Relaxed structures from a DFT study of interstitial P in ZnS (F-43m)

They can include metastable forms and reference structures, such as a clean host or a free molecule. Learned potentials proposed many of the starting structures, and made any amorphous part.

A periodic cell (PS64Zn64, charge +3), relaxed in r2SCAN:
129
Lattice="-10.7802 0 10.7802 0 10.7802 10.7802 -10.7802 10.7802 0" pbc="T T T"
Zn -2.708 5.399 2.7
Zn -10.762 8.089 2.679
Zn -0.238 2.887 2.929
Zn -5.277 7.915 2.876
Zn -8.127 10.937 3.217
S -4.044 4.044 4.039
S -6.789 6.715 4.064
S -9.47 9.402 4.142
S -12.154 12.081 4.069
Zn -2.716 2.701 5.408
Zn -5.388 5.382 5.401
Zn -0.011 5.396 5.391
Zn -2.7 8.082 5.386
Zn -8.083 8.051 5.481
Zn -10.824 10.78 5.489
Zn -5.368 10.761 5.459
Zn -8.102 13.506 5.464
S -6.75 4.052 6.728
S -4.041 6.742 6.736
S -14.817 12.114 6.732
S -12.126 14.825 6.735
S -9.455 6.716 6.765
S -12.151 9.405 6.767
S -6.742 9.431 6.759
S -9.434 12.123 6.755
Zn -0.213 7.88 7.924
Zn -7.982 0.103 8.017
Zn -10.746 2.751 8.029
Zn -5.328 2.762 8.021
Zn -16.11 8.12 8.026
Zn -13.469 5.395 8.079
Zn -8.083 5.393 8.092
Zn -2.711 5.379 8.082
Zn -10.788 8.077 8.112
Zn -5.403 8.068 8.098
Zn -13.471 10.785 8.092
Zn -8.098 10.771 8.116
Zn -2.765 10.763 8.063
Zn -10.798 13.466 8.095
Zn -5.406 13.459 8.101
Zn -8.105 16.101 8.058
S -9.441 4.038 9.443
S -12.14 6.724 9.446
S -6.745 6.73 9.441
S -14.821 9.424 9.438
S -9.442 9.422 9.442
S -4.061 9.429 9.437
S -12.132 12.12 9.44
S -6.743 12.119 9.441
S -17.455 12.19 9.373
S -14.815 14.831 9.445
S -9.432 14.801 9.435
S -12.149 17.496 9.479
Zn -7.979 2.773 10.678
Zn -16.093 10.882 10.674
Zn -0.482 10.855 10.744
Zn -7.998 18.376 10.722
Zn -10.768 5.417 10.782
Zn -5.395 5.396 10.778
Zn -13.454 8.097 10.784
Zn -8.088 8.089 10.783
Zn -2.784 8.052 10.78
Zn -10.778 10.778 10.783
Zn -5.419 10.768 10.793
Zn -8.097 13.446 10.793
Zn -13.471 13.471 10.778
Zn -2.766 13.498 10.799
Zn -10.812 16.082 10.776
Zn -5.362 16.1 10.799
P -19.717 9.878 11.672
S -17.633 9.525 11.996
S -20.079 11.974 12.023
S -12.135 4.04 12.11
S -14.844 6.746 12.113
S -9.439 6.74 12.133
S -12.129 9.43 12.133
S -6.745 9.421 12.138
S -14.825 12.12 12.134
S -9.442 12.117 12.138
S -4.061 12.121 12.131
S -17.526 14.825 12.137
S -12.145 14.798 12.149
S -6.74 14.801 12.13
S -9.451 17.421 12.15
S -14.846 17.497 12.152
S -12.216 20.181 12.162
Zn -16.112 13.538 13.437
Zn -8.087 5.421 13.463
Zn -10.781 8.091 13.473
Zn -5.414 8.077 13.484
Zn -13.455 10.782 13.466
Zn -8.087 10.778 13.473
Zn -2.787 10.779 13.513
Zn -10.788 13.453 13.482
Zn -5.404 13.463 13.494
Zn -8.084 16.078 13.512
Zn -13.464 16.18 13.484
S -12.132 6.737 14.822
S -9.438 9.429 14.822
S -14.838 9.45 14.82
S -12.139 12.116 14.834
S -6.745 12.117 14.83
S -20.195 14.819 14.826
S -14.805 14.838 14.83
S -9.454 14.792 14.844
S -17.529 17.506 14.837
S -12.104 17.531 14.806
S -14.848 20.187 14.845
S -17.41 12.238 14.919
Zn -8.088 8.1 16.146
Zn -10.769 10.781 16.146
Zn -5.397 10.781 16.169
Zn -13.469 13.482 16.165
Zn -8.082 13.468 16.169
Zn -16.163 16.178 16.164
Zn -10.785 16.175 16.165
Zn -13.464 18.855 16.159
S -12.13 9.451 17.525
S -14.823 12.145 17.518
S -9.439 12.116 17.522
S -17.496 14.822 17.519
S -12.134 14.836 17.503
S -20.198 17.52 17.528
S -14.803 17.508 17.5
S -17.528 20.205 17.521
S -12.217 12.23 20.111
S -17.404 17.412 20.097
S -14.821 14.818 20.194
S -20.077 20.323 20.371

A periodic cell (PS64Zn64, atomic moments summing to 0.5 μB), relaxed in r2SCAN with forces of up to 0.14 eV/Å left:
129
Lattice="-10.7802 0 10.7802 0 10.7802 10.7802 -10.7802 10.7802 0" pbc="T T T"
Zn -0.239 0.243 0.332
Zn -7.984 7.922 0.286
Zn -0.043 2.732 2.716
Zn -2.728 5.391 2.671
Zn -5.379 8.072 2.719
Zn -8.092 10.784 2.7
Zn -2.803 0.046 2.806
Zn -8.056 5.292 2.799
S -4.051 4.041 4.041
S -9.436 9.427 4.039
S -6.727 6.724 4.067
S -12.144 12.148 4.068
Zn -0.052 5.294 5.288
Zn -2.747 8.065 5.341
Zn -8.072 2.705 5.393
Zn -2.717 2.704 5.409
Zn -5.379 5.388 5.407
Zn -8.087 8.084 5.391
Zn -10.787 10.78 5.385
Zn -5.391 10.781 5.395
Zn -8.084 13.473 5.392
S -6.73 4.043 6.747
S -9.438 6.733 6.737
S -4.037 6.731 6.745
S -12.133 9.428 6.735
S -6.737 9.428 6.739
S -14.832 12.127 6.741
S -9.437 12.124 6.733
S -12.14 14.813 6.738
Zn -7.915 0.177 7.98
Zn -10.774 2.695 8.095
Zn -8.082 5.398 8.082
Zn -10.783 8.087 8.083
Zn -5.386 8.083 8.085
Zn -2.697 10.744 8.084
Zn -13.478 10.78 8.08
Zn -8.088 10.78 8.082
Zn -16.133 13.511 8.093
Zn -10.782 13.474 8.082
Zn -5.392 13.462 8.08
Zn -13.453 16.186 8.103
Zn -8.103 16.158 8.069
S -9.438 4.053 9.431
S -12.135 6.737 9.429
S -6.735 6.736 9.434
S -14.832 9.428 9.422
S -9.435 9.429 9.432
S -4.042 9.424 9.443
S -12.13 12.122 9.428
S -6.74 12.12 9.433
S -14.798 14.838 9.441
S -9.434 14.815 9.431
S -12.088 17.531 9.402
S -17.473 12.181 9.459
S -9.909 19.908 10.527
Zn -8.083 2.739 10.779
Zn -10.791 5.396 10.78
Zn -13.485 8.087 10.774
Zn -8.086 8.085 10.78
Zn -16.151 10.779 10.777
Zn -10.784 10.78 10.779
Zn -5.393 10.78 10.785
Zn -13.469 13.475 10.782
Zn -8.089 13.471 10.781
Zn -2.73 13.486 10.769
Zn -16.154 16.182 10.781
Zn -10.77 16.176 10.781
Zn -5.419 16.18 10.763
Zn -13.428 18.888 10.775
S -12.154 4.045 12.113
S -14.846 6.739 12.111
S -9.437 6.733 12.125
S -12.134 9.425 12.123
S -6.737 9.427 12.129
S -14.817 12.128 12.129
S -9.437 12.123 12.128
S -4.06 12.137 12.134
S -17.498 14.831 12.124
S -12.128 14.82 12.125
S -6.742 14.818 12.126
S -14.793 17.516 12.111
S -17.463 9.453 12.178
S -20.19 12.225 12.198
S -9.443 17.361 12.292
S -12.284 20.223 12.31
Zn -8.082 5.386 13.462
Zn -10.785 8.083 13.473
Zn -13.473 10.781 13.471
Zn -8.087 10.778 13.475
Zn -16.17 13.473 13.477
Zn -10.786 13.474 13.471
Zn -5.399 13.488 13.467
Zn -13.476 16.164 13.477
Zn -10.805 18.837 13.515
Zn -16.156 18.851 13.452
S -12.155 6.722 14.79
S -14.836 9.44 14.81
S -9.435 9.425 14.82
S -17.512 12.124 14.828
S -12.132 12.125 14.818
S -6.742 12.141 14.809
S -20.195 14.788 14.788
S -14.821 14.812 14.825
S -17.496 17.495 14.792
S -9.457 14.783 14.868
S -12.153 17.492 14.864
S -14.857 20.184 14.853
Zn -5.378 10.807 16.129
Zn -18.85 18.839 16.131
Zn -10.78 10.778 16.165
Zn -13.477 13.468 16.17
Zn -16.171 16.162 16.168
Zn -10.799 16.152 16.197
Zn -13.498 18.851 16.197
S -20.188 17.345 17.332
S -12.194 9.421 17.436
S -17.465 20.215 17.422
S -14.814 12.113 17.527
S -9.439 12.169 17.484
S -17.511 14.811 17.521
S -12.146 14.805 17.543
S -14.85 17.506 17.54
Zn -10.843 7.902 18.551
Zn -13.489 16.17 18.871
Zn -16.207 18.89 18.853
P -19.984 20.018 19.423
S -12.142 12.121 20.223
S -14.85 14.825 20.211
S -17.568 17.536 20.222

A periodic cell (PS64Zn64, charge +2, atomic moments summing to 0.6 μB), relaxed in r2SCAN:
129
Lattice="-10.7802 0 10.7802 0 10.7802 10.7802 -10.7802 10.7802 0" pbc="T T T"
Zn -5.379 5.389 0.023
Zn -7.894 7.951 0.097
P -9.706 10.168 0.564
Zn -5.425 2.741 2.715
Zn -8.083 5.398 2.706
Zn -0.105 2.747 2.751
Zn -7.914 10.689 2.815
S -4.026 4.05 4.04
S -6.723 6.74 4.04
S -9.441 9.437 4.028
S -12.139 12.096 4.03
Zn -5.429 0.038 5.419
Zn -8.079 2.744 5.36
Zn -2.68 2.717 5.393
Zn -5.373 5.402 5.389
Zn -13.481 8.079 5.399
Zn -8.085 8.075 5.383
Zn -10.779 10.775 5.409
Zn -5.385 10.757 5.389
Zn -8.095 13.466 5.402
S -6.724 4.055 6.727
S -9.445 6.745 6.72
S -4.026 6.747 6.737
S -12.127 9.425 6.728
S -6.756 9.434 6.721
S -14.791 12.128 6.717
S -9.438 12.123 6.735
S -12.106 14.832 6.736
Zn -7.931 0.168 7.964
Zn -10.731 2.735 8.045
Zn -5.301 2.754 8.029
Zn -8.083 5.416 8.043
Zn -5.43 8.07 8.048
Zn -2.809 10.759 8.006
Zn -13.478 5.397 8.083
Zn -2.678 5.4 8.075
Zn -16.135 8.092 8.077
Zn -10.78 8.089 8.084
Zn -0.076 8.053 8.054
Zn -13.455 10.785 8.08
Zn -8.092 10.779 8.086
Zn -10.778 13.473 8.089
Zn -5.427 13.483 8.076
Zn -8.094 16.158 8.091
S -9.427 4.06 9.41
S -12.123 6.729 9.423
S -6.753 6.734 9.419
S -14.791 9.422 9.421
S -9.437 9.432 9.428
S -4.092 9.424 9.419
S -12.121 12.13 9.431
S -6.751 12.133 9.427
S -17.393 12.16 9.393
S -14.79 14.845 9.434
S -9.436 14.825 9.435
S -12.129 17.541 9.466
Zn -7.937 2.794 10.618
Zn -5.436 5.357 10.746
Zn -2.902 7.933 10.738
Zn -10.774 5.413 10.771
Zn -13.45 8.083 10.779
Zn -8.092 8.091 10.77
Zn -16.085 10.787 10.771
Zn -10.776 10.784 10.778
Zn -5.436 10.783 10.781
Zn -13.455 13.482 10.778
Zn -8.091 13.476 10.783
Zn -2.806 13.554 10.798
Zn -10.777 16.154 10.785
Zn -1.174 10.7 10.86
S -19.996 12.111 12.022
S -12.128 4.031 12.097
S -14.786 6.721 12.124
S -9.436 6.74 12.121
S -17.396 9.412 12.148
S -12.118 9.433 12.126
S -6.753 9.429 12.131
S -14.791 12.136 12.136
S -9.435 12.131 12.126
S -4.092 12.146 12.134
S -17.524 14.811 12.139
S -12.125 14.832 12.133
S -6.752 14.84 12.125
S -9.437 17.53 12.121
S -14.926 17.431 12.16
S -12.554 19.991 12.361
Zn -13.454 5.397 13.488
Zn -8.101 5.399 13.462
Zn -16.08 8.043 13.521
Zn -10.778 8.092 13.47
Zn -5.44 8.075 13.485
Zn -13.451 10.78 13.477
Zn -8.09 10.793 13.471
Zn -16.14 13.478 13.467
Zn -10.779 13.476 13.47
Zn -13.484 16.158 13.481
Zn -10.785 18.835 13.505
Zn -2.91 10.831 13.63
S -12.105 6.736 14.827
S -14.784 9.436 14.842
S -9.434 9.439 14.819
S -17.48 12.149 14.846
S -12.123 12.135 14.828
S -6.75 12.144 14.824
S -20.217 14.79 14.8
S -14.826 14.821 14.832
S -9.446 14.842 14.812
S -17.552 17.5 14.836
S -12.142 17.502 14.834
S -14.924 20.178 14.905
Zn -10.775 10.789 16.147
Zn -13.45 8.079 16.172
Zn -8.1 8.097 16.16
Zn -13.478 13.476 16.163
Zn -21.549 16.176 16.17
Zn -16.178 16.17 16.169
Zn -10.79 16.165 16.177
S -12.121 9.463 17.533
S -14.866 12.147 17.49
S -9.428 12.155 17.492
S -17.542 14.828 17.507
S -12.138 14.814 17.524
S -20.216 17.541 17.55
S -14.824 17.505 17.513
S -17.516 20.2 17.518
S -12.284 12.215 20.121
S -14.864 14.846 20.189
S -17.471 17.486 20.185
S -19.964 20.289 20.188

A periodic cell (PS27Zn27, charge -1), relaxed in r2SCAN with forces of up to 0.15 eV/Å left:
55
Lattice="-8.0852 0 8.0852 0 8.0852 8.0852 -8.0852 8.0852 0" pbc="T T T"
Zn -8.091 5.394 2.696
Zn -2.744 5.421 2.696
Zn -8.413 10.668 3.022
S -4.031 4.009 4.028
S -6.763 6.764 4.02
S -9.664 9.238 4.287
Zn -5.303 5.529 5.232
Zn -0.018 5.434 5.445
Zn -5.44 10.746 5.422
Zn -8.135 7.949 5.487
Zn -10.866 10.771 5.476
S -6.638 4.143 6.414
S -3.977 6.795 6.67
S -9.421 12.098 6.729
S -12.135 9.3 6.755
S -6.754 9.34 6.766
S -9.396 6.535 6.853
Zn -4.961 3.046 7.678
Zn -2.506 5.565 7.991
Zn -8.088 0.112 8.069
Zn -10.732 7.981 8.098
Zn -5.399 7.99 8.093
Zn -2.735 10.747 8.122
Zn -8.079 10.75 8.08
Zn -5.407 13.476 8.091
Zn -7.951 5.024 8.185
S -6.463 3.042 9.27
S -11.784 12.287 9.326
S -6.714 6.597 9.426
S -4.065 9.34 9.448
S -9.399 9.36 9.42
S -6.745 12.101 9.441
S -12.174 6.746 9.457
S -9.383 14.882 9.457
S -9.571 3.969 9.552
P -15.22 9.271 9.809
Zn -8.049 7.984 10.735
Zn -10.73 10.786 10.714
Zn -13.553 13.126 10.687
Zn -13.503 8.161 10.776
Zn -5.384 10.748 10.768
Zn -10.869 16.045 10.833
S -9.448 6.74 12.132
S -6.722 9.353 12.084
S -12.125 9.5 12.09
S -9.427 12.11 12.111
S -12.225 14.632 12.108
S -14.957 12.071 12.286
Zn -10.758 8.193 13.416
Zn -8.033 10.775 13.394
Zn -13.485 16.075 13.43
Zn -10.791 13.439 13.499
S -9.425 9.502 14.785
S -12.162 12.082 14.849
S -14.85 14.841 14.863

A periodic cell (PS27Zn27, charge +1), relaxed in r2SCAN with forces of up to 0.19 eV/Å left:
55
Lattice="-8.0852 0 8.0852 0 8.0852 8.0852 -8.0852 8.0852 0" pbc="T T T"
Zn -2.78 5.468 2.766
Zn -5.229 8.071 2.849
Zn -0.256 2.99 2.99
S -6.751 6.745 4.039
S -9.447 9.384 4.037
S -4.035 4.006 4.051
Zn -5.319 5.469 5.306
Zn -8.071 8.088 5.415
Zn -2.65 8.084 5.436
Zn -10.781 10.743 5.391
Zn -8.109 13.445 5.399
Zn -5.363 10.762 5.459
S -6.701 4.147 6.598
S -9.45 6.732 6.721
S -4.018 6.727 6.744
S -12.135 9.383 6.727
S -9.441 12.079 6.73
S -6.721 9.404 6.758
Zn -5.091 2.993 7.832
Zn -8.209 15.891 7.968
Zn -8.11 5.414 8.062
Zn -5.391 8.049 8.098
Zn -10.755 8.088 8.101
Zn -2.687 10.738 8.117
Zn -8.086 10.757 8.085
Zn -10.774 13.443 8.062
Zn -5.379 13.422 8.105
S -7.167 2.612 8.999
S -12.13 6.741 9.419
S -6.736 6.677 9.437
P -14.841 8.832 9.414
S -4.048 9.396 9.439
S -6.74 12.082 9.437
S -9.573 4.148 9.471
S -9.413 9.406 9.452
S -12.048 12.13 9.481
S -9.489 14.711 9.471
Zn -8.075 8.049 10.781
Zn -2.73 8.039 10.765
Zn -10.711 10.763 10.81
Zn -5.388 10.758 10.781
Zn -8.07 13.425 10.795
Zn -13.473 13.457 10.787
S -6.734 9.399 12.122
S -12.121 14.782 12.143
S -9.428 6.725 12.153
S -12.057 9.454 12.199
S -14.78 12.127 12.209
S -9.393 12.097 12.168
Zn -5.413 8.043 13.447
Zn -8.057 10.733 13.488
Zn -10.779 13.442 13.478
S -14.785 14.712 14.773
S -9.398 9.39 14.865
S -12.092 12.099 14.861

A periodic cell (PS27Zn27, charge +1), relaxed in r2SCAN with forces of up to 0.22 eV/Å left:
55
Lattice="-8.0852 0 8.0852 0 8.0852 8.0852 -8.0852 8.0852 0" pbc="T T T"
Zn -2.712 5.389 2.7
Zn -0.313 2.742 2.866
Zn -5.139 7.888 2.865
S -4.092 4.066 4.036
S -6.788 6.785 4.011
S -9.609 9.375 4.151
Zn -2.766 2.738 5.4
Zn -5.434 5.437 5.355
Zn -2.606 8.034 5.444
Zn -8.148 8.107 5.426
Zn -5.425 10.755 5.387
S -6.748 4.062 6.722
S -9.449 6.705 6.75
S -4.069 6.748 6.71
S -12.122 9.372 6.675
S -6.771 9.421 6.736
S -9.441 12.123 6.707
Zn -5.055 2.971 7.768
Zn -8.12 15.955 7.92
Zn -2.642 5.466 7.995
Zn -8.098 5.397 8.109
Zn -10.784 8.082 8.085
Zn -5.417 8.089 8.078
Zn -8.116 10.783 8.074
Zn -2.736 10.765 8.089
Zn -5.404 13.408 8.06
S -9.495 4.055 9.415
S -12.123 6.67 9.387
S -6.751 6.728 9.431
S -9.457 9.425 9.425
S -4.077 9.42 9.429
S -6.764 12.114 9.422
S -12.004 12.264 9.411
S -9.473 14.805 9.435
P -15.479 9.255 9.579
S -13.663 9.955 9.817
Zn -8.104 13.466 10.747
Zn -5.443 5.361 10.765
Zn -8.101 8.088 10.765
Zn -2.776 8.059 10.777
Zn -10.735 10.812 10.785
Zn -5.412 10.787 10.769
S -9.424 6.71 12.113
S -6.748 9.419 12.108
S -14.871 12.056 12.097
S -9.41 12.137 12.146
S -12.16 14.756 12.113
S -12.002 9.415 12.243
Zn -5.409 8.06 13.406
Zn -16.166 13.426 13.423
Zn -8.069 10.766 13.455
Zn -10.795 13.467 13.481
S -14.787 14.738 14.749
S -9.4 9.439 14.848
S -12.138 12.082 14.799

A periodic cell (PS27Zn27, charge +1), relaxed in r2SCAN with forces of up to 0.14 eV/Å left:
55
Lattice="-8.0852 0 8.0852 0 8.0852 8.0852 -8.0852 8.0852 0" pbc="T T T"
Zn -0.032 0.079 0.049
Zn -5.324 5.251 0.138
Zn -2.871 5.374 2.592
Zn -10.576 8.186 2.626
Zn -8.041 5.37 2.719
S -4.082 4.023 4.043
S -6.717 6.745 4.049
S -9.344 9.513 4.077
Zn -0.891 5.574 5.286
Zn -2.82 2.596 5.368
Zn -8.053 2.706 5.401
Zn -10.657 5.391 5.396
Zn -5.388 5.408 5.405
Zn -8.025 8.123 5.401
Zn -2.865 8.241 5.463
Zn -5.255 10.791 5.547
S -6.734 4.051 6.749
S -9.367 6.763 6.742
S -12.236 9.276 6.666
S -9.588 12.035 6.699
S -4.067 6.757 6.782
S -6.701 9.47 6.772
Zn -5.399 2.659 8.02
Zn -10.78 8.079 8.039
Zn -8.042 5.433 8.104
Zn -2.695 5.409 8.096
Zn -5.39 8.123 8.148
Zn -8.086 10.821 8.069
Zn -10.69 2.727 8.153
S -12.205 6.793 9.368
S -9.449 9.439 9.371
S -3.977 9.447 9.449
S -12.09 12.056 9.356
S -9.371 14.793 9.43
S -9.384 4.114 9.503
S -6.708 6.738 9.5
S -14.837 9.506 9.462
S -6.73 12.017 9.516
Zn -13.251 13.523 10.659
Zn -13.503 8.118 10.781
Zn -8.142 8.1 10.766
Zn -5.384 10.709 10.819
Zn -10.754 10.775 10.767
Zn -8.034 2.826 10.857
S -9.876 6.984 11.924
S -11.812 14.805 11.963
S -6.769 9.391 12.131
S -12.2 9.523 12.108
S -9.394 12.084 12.119
S -14.519 12.26 12.266
Zn -5.197 8.011 13.128
P -14.847 14.244 13.158
S -9.419 9.445 14.827
S -12.008 12.172 14.89
S -15.189 14.322 15.24

A periodic cell (PS27Zn27, charge +3), relaxed in r2SCAN with forces of up to 0.15 eV/Å left:
55
Lattice="-8.0852 0 8.0852 0 8.0852 8.0852 -8.0852 8.0852 0" pbc="T T T"
Zn -2.741 2.827 0.177
Zn -0.168 2.816 2.734
Zn -2.821 0.184 2.823
Zn -5.375 2.715 2.825
Zn -8.002 5.453 2.844
S -4.078 4.149 4.081
S -6.74 6.867 4.068
S -9.472 9.508 4.101
Zn -5.358 0.054 5.359
Zn -2.829 2.711 5.374
Zn -8.03 2.842 5.383
Zn -10.743 5.458 5.387
Zn -5.429 5.5 5.416
Zn -8.115 8.164 5.438
S -9.452 6.803 6.742
S -4.073 6.869 6.726
S -6.718 9.49 6.723
S -9.413 12.196 6.749
S -6.771 4.164 6.764
S -12.183 9.47 6.778
P -8.043 0.296 8.026
Zn -5.394 2.84 8.029
Zn -13.177 5.311 8.047
Zn -2.858 5.436 7.978
Zn -7.946 13.623 7.952
Zn -8.122 5.508 8.12
Zn -10.782 8.141 8.086
Zn -5.434 8.162 8.115
Zn -8.091 10.683 8.097
S -9.323 15.092 9.311
S -12.156 6.807 9.424
S -14.985 9.563 9.42
S -12.108 12.185 9.42
S -6.744 12.2 9.418
S -9.483 4.191 9.487
S -6.742 6.804 9.451
S -9.447 9.46 9.451
S -4.097 9.508 9.474
Zn -5.387 5.458 10.741
Zn -10.827 5.527 10.829
Zn -13.479 8.135 10.773
Zn -8.085 8.14 10.782
Zn -10.766 10.84 10.758
S -14.759 12.045 11.985
S -12.104 9.478 12.093
S -9.424 12.187 12.103
S -12.105 14.841 12.107
S -9.423 6.809 12.159
S -6.774 9.471 12.184
Zn -8.052 5.309 13.18
Zn -10.787 8.139 13.46
Zn -13.459 10.813 13.452
S -14.528 14.413 14.527
S -11.986 12.042 14.757
S -9.429 9.566 14.992

A periodic cell (PS27Zn27, charge +3), relaxed in r2SCAN with forces of up to 0.18 eV/Å left:
55
Lattice="-8.0852 0 8.0852 0 8.0852 8.0852 -8.0852 8.0852 0" pbc="T T T"
Zn -7.519 5.391 2.574
Zn -5.357 2.692 2.688
Zn -0.094 2.792 2.715
Zn -5.34 8.043 2.702
Zn -2.862 0.232 2.835
S -4.045 4.051 4.033
S -6.66 6.748 4.115
S -9.446 9.489 4.079
Zn -2.719 2.761 5.404
Zn -5.304 5.386 5.424
Zn -0.068 5.413 5.404
Zn -11.118 5.743 5.389
Zn -2.688 8.012 5.424
Zn -8.101 8.124 5.365
Zn -5.608 0.213 5.515
Zn -8.077 2.702 5.509
S -9.46 6.7 6.598
S -6.716 9.418 6.687
S -6.758 4.108 6.764
S -4.011 6.708 6.828
S -12.149 9.495 6.79
S -9.434 12.122 6.782
Zn -7.902 0.283 7.913
Zn -5.656 2.519 7.923
Zn -13.38 5.424 7.967
Zn -10.813 7.989 7.975
Zn -8.048 10.754 8.03
Zn -10.821 2.797 8.072
Zn -8.175 5.441 8.08
Zn -5.408 8.11 8.073
Zn -10.751 13.453 8.058
S -9.374 9.253 9.235
S -6.555 12.067 9.24
S -9.47 4.082 9.412
S -12.133 6.736 9.394
S -6.77 6.747 9.373
S -4.047 9.467 9.366
S -14.843 9.453 9.543
S -11.87 12.279 9.909
S -9.574 14.561 9.911
Zn -10.752 10.227 10.677
Zn -10.799 5.417 10.773
Zn -8.082 8.061 10.77
Zn -5.613 5.558 10.919
P -10.423 13.121 11.25
S -8.987 11.688 11.567
S -9.444 6.743 12.122
S -6.829 9.518 12.102
S -12.137 9.364 12.192
S -14.884 12.143 12.159
S -12.453 15.148 12.164
Zn -13.508 10.808 13.446
S -12.087 12.165 14.675
S -9.494 9.461 14.838
S -14.9 14.843 14.873

A periodic cell (PS27Zn27, charge +3), relaxed in r2SCAN:
55
Lattice="-8.0852 0 8.0852 0 8.0852 8.0852 -8.0852 8.0852 0" pbc="T T T"
Zn -2.707 2.792 0.096
Zn -5.307 2.85 2.672
Zn -0.098 2.797 2.705
Zn -5.372 8.02 2.69
Zn -2.805 0.139 2.804
Zn -8.218 5.327 3.073
S -3.987 4.199 3.994
S -9.419 9.51 4.049
S -6.767 6.781 4.053
Zn -5.186 0.3 5.189
Zn -2.661 2.85 5.313
Zn -7.947 2.718 5.398
Zn -10.788 5.442 5.424
Zn -5.376 5.472 5.372
Zn -2.702 8.011 5.363
Zn -8.093 8.152 5.404
Zn -5.391 10.771 5.39
S -6.711 4.109 6.71
S -9.424 6.783 6.715
S -6.742 9.472 6.741
S -12.007 9.581 6.683
S -4.059 6.78 6.768
S -9.362 12.36 6.812
Zn -5.395 2.723 7.946
Zn -8.04 5.493 8.037
Zn -10.707 8.191 8.026
Zn -13.3 5.443 8.075
Zn -5.41 8.154 8.094
Zn -8.067 10.785 8.064
Zn -3.073 5.331 8.217
Zn -8.407 13.862 8.419
S -14.896 9.292 9.191
S -9.378 4.113 9.375
S -12.063 6.839 9.374
S -6.717 6.783 9.425
S -9.419 9.518 9.418
S -4.05 9.509 9.424
S -6.807 12.352 9.368
S -12.315 11.964 9.523
S -9.942 14.443 9.941
Zn -10.712 5.502 10.705
Zn -8.029 8.194 10.704
Zn -5.43 5.442 10.789
Zn -10.81 10.751 10.807
S -6.68 9.578 12.011
S -9.378 6.84 12.059
S -12.153 9.377 12.15
S -14.815 12.107 12.118
S -12.171 14.826 12.172
S -9.521 11.958 12.318
Zn -8.08 5.448 13.298
S -14.609 15.095 14.612
S -12.113 12.105 14.812
S -9.195 9.283 14.903
P -15.939 16.093 15.944

A periodic cell (PS64Zn64, charge +3), relaxed in r2SCAN:
129
Lattice="-10.7802 0 10.7802 0 10.7802 10.7802 -10.7802 10.7802 0" pbc="T T T"
Zn -2.744 2.748 0.119
Zn -0.118 2.748 2.744
Zn -5.399 2.754 2.689
Zn -8.022 5.419 2.738
Zn -8.049 10.667 2.694
Zn -2.854 0.093 2.854
Zn -10.91 8.004 3.071
S -4.018 4.081 4.019
S -6.714 6.81 4.014
S -9.452 9.44 4.064
S -12.131 12.132 4.065
Zn -8.021 2.79 5.295
Zn -5.397 0.049 5.399
Zn -2.688 2.754 5.4
Zn -5.355 5.45 5.356
Zn -8.072 8.099 5.412
Zn -10.791 10.791 5.441
Zn -8.084 13.441 5.388
Zn -10.76 5.306 5.493
S -6.692 4.096 6.695
S -9.428 6.744 6.728
S -4.012 6.81 6.716
S -12.136 9.419 6.73
S -6.735 9.453 6.736
S -9.437 12.133 6.749
S -14.789 12.154 6.718
S -12.102 14.877 6.753
Zn -7.832 0.236 7.835
Zn -10.633 2.718 8.024
Zn -5.292 2.792 8.024
Zn -8.04 5.437 8.042
Zn -2.735 5.421 8.024
Zn -2.694 10.667 8.05
Zn -13.454 5.379 8.085
Zn -16.131 8.093 8.073
Zn -10.775 8.095 8.08
Zn -5.412 8.1 8.072
Zn -13.457 10.794 8.072
Zn -8.093 10.783 8.093
Zn -5.388 13.44 8.085
Zn -10.78 13.481 8.088
S -9.395 4.074 9.396
S -12.115 6.73 9.41
S -6.726 6.745 9.429
S -14.792 9.43 9.406
S -9.425 9.427 9.426
S -12.112 12.133 9.423
S -6.749 12.133 9.438
S -17.395 12.192 9.372
S -9.424 14.838 9.425
S -14.772 14.887 9.438
S -4.064 9.441 9.453
S -12.065 17.707 9.512
Zn -8.022 2.719 10.634
Zn -10.738 5.435 10.739
Zn -16.075 10.823 10.73
Zn -5.492 5.306 10.761
Zn -16.129 5.385 10.76
Zn -18.69 8.088 10.774
Zn -13.435 8.097 10.754
Zn -8.079 8.095 10.776
Zn -10.763 10.783 10.765
Zn -5.442 10.792 10.792
Zn -13.432 13.492 10.759
Zn -8.088 13.481 10.781
Zn -10.765 16.124 10.767
Zn -3.071 8.004 10.909
Zn -11.102 19.227 11.107
S -20.251 11.968 11.875
S -12.088 4.063 12.089
S -14.795 6.744 12.089
S -9.409 6.731 12.117
S -12.104 9.434 12.105
S -6.729 9.419 12.138
S -17.444 9.469 12.083
S -9.419 12.132 12.116
S -4.065 12.132 12.133
S -14.784 12.155 12.107
S -17.577 14.732 12.131
S -12.12 14.859 12.124
S -6.751 14.877 12.104
S -9.508 17.706 12.068
S -14.996 17.345 12.211
S -12.627 19.828 12.627
Zn -16.098 8.108 13.446
Zn -10.753 8.097 13.436
Zn -13.431 10.801 13.432
Zn -10.755 13.491 13.435
Zn -13.457 5.431 13.459
Zn -8.085 5.38 13.456
Zn -8.069 10.793 13.46
Zn -16.167 13.433 13.466
Zn -13.517 16.105 13.519
Zn -16.224 18.849 13.529
S -12.087 6.745 14.797
S -9.405 9.43 14.794
S -14.79 9.469 14.792
S -17.552 12.086 14.787
S -12.105 12.155 14.786
S -6.715 12.154 14.791
S -20.205 14.77 14.785
S -9.435 14.885 14.775
S -17.542 17.467 14.845
S -14.853 14.75 14.854
S -14.906 20.189 14.908
S -12.209 17.345 14.998
Zn -10.758 5.385 16.13
Zn -13.445 8.108 16.099
Zn -8.072 8.093 16.132
Zn -10.729 10.823 16.076
Zn -16.158 10.77 16.158
Zn -13.465 13.433 16.168
Zn -16.179 16.136 16.179
Zn -13.528 18.848 16.225
S -12.082 9.47 17.446
S -9.37 12.191 17.397
S -17.515 14.777 17.516
S -20.174 17.507 17.499
S -14.844 17.466 17.543
S -17.477 20.19 17.479
S -14.787 12.085 17.553
S -12.129 14.731 17.578
Zn -10.774 8.088 18.691
Zn -18.844 16.14 18.844
S -19.986 20.438 19.988
S -14.784 14.77 20.206
S -17.498 17.506 20.175
S -11.874 11.966 20.256
P -21.302 21.482 21.306
